Calculated properties

Cu3SiTe4 in I-42m was studied in PET-OMat-S (machine-learned potential) (remark: without LO-TO splitting), where its highest zone-center phonon equals 317 cm-1.

Sr3V2O8 in R-3m (-1.5% uniaxial strain along [1-100]) was studied in r2SCAN, where its volume equals 14 Å³/atom. Measurements on unstrained Sr3V2O8 (R-3m) find a volume of 14.10 Å³/atom (diffraction).

Sc4Sb3Se in Cmmm (+1% biaxial strain in the (001) plane) was studied in PBEsol, where its density of states within about 0.2 eV of the Fermi level equals 0.328 states/eV per atom, its energy relative to the unstrained cell equals 1.953 meV/atom and its mean in-plane stress, positive in tension equals 1.365 GPa.

Within PBEsol, Co3PO7 in R3m (remark: not the ground state; doubtful: the average over energy may be far from the value at the Fermi level itself, and can even change the other way) is found to have a density of states within about 0.4 eV of the Fermi level of 0.560 states/eV per atom.